| formula | space group | system | theory | result | experimental value |
|---|---|---|---|---|---|
| Sr6Ge | P4/nmm | - | r2SCAN | density ρ 2.84 g/cc; E_coh 2.33 eV/atom; density of states at the Fermi energy 0.43 per eV per atom | - |
| ThFeC2 | #9 | - | r2SCAN | heat of formation -0.25 eV/atom | - |
| Zn3VO5 | I41/a | - | r²SCAN+U | density ρ 5.33 g/cc; formation energy with respect to competing phases 88 meV/atom | - |
| Mn3CoGe | #198 | - | r2SCAN | modulus of elasticity in shear 67 GPa; Young's modulus 169 GPa | - |
| La2TiO5 | P21/m | - | r²SCAN+U | net spin moment 0.00 Bohr magnetons per atom | - |
| NbCrP3 | P21/m | no spin | r²SCAN+rVV10 | average volume per atom 14.4 Å³/atom | - |
| KFe2(HSeO3)(SeO3)3 | P2 | - | r²SCAN+U | density ρ 3.90 g/cc; formation energy with respect to competing phases -6 meV/atom | - |
| Ag2MoO5 | #88 | - | r²SCAN+U | compression modulus 76 GPa | - |
| Mn4O5(OH)3 | #8 | - | r²SCANh | net spin moment 0.07 Bohr magnetons per atom | - |
| La2PtO5 | #4 | - | r2SCAN | net spin moment 0.00 Bohr magnetons per atom | - |
| Zn3RuO4 | #139 | - | HSE06 | calculated energy band gap 0.39 eV | - |
| Sr3LaWN5 | P-1 | - | PET-MAD, harmonic, on a structure that the potential relaxed and DFT didn't | minimum optical mode frequency at Γ from a machine-learning force field (MLFF, imaginary modes negative) 64 1/cm; ω_max(Γ) (MLIP, no LO-TO splitting) 864 1/cm; lowest vibrational wavenumber among modes that double the unit cell (machine-learned force field, negative when imaginary) 37 1/cm; wavenumber of the largest imaginary mode from a machine-learned force field (written as negative, 0 if absent) 0 1/cm; maximum phonon frequency (machine-learning potential) 886 1/cm; average vibrational frequency calculated with a machine-learned force field 292 1/cm | - |
| NiB8 | P-1 | - | r2SCAN | density ρ 3.60 g/cc; formation energy with respect to competing phases 51 meV/atom; E_coh 6.02 eV/atom; density of states at the Fermi energy 0.09 per eV per atom | - |
| La2NbO4 | I-42m | - | r2SCAN | maximum local moment m_max 0.16 μB; magnetisation μ_0M 0.00 T; lowest energy among non-FM spin configurations, referenced to FM -13 meV per magnetic atom | - |
| Mg2Fe13V8O32 | #12 | - | r2SCAN | net spin moment 0.04 Bohr magnetons per atom | - |
| HgC4F6 | #2 | - | rev-vdW-DF2 | average volume per atom 14.6 Å³/atom | volume 13.73 Å³/atom (110 K, diffraction) |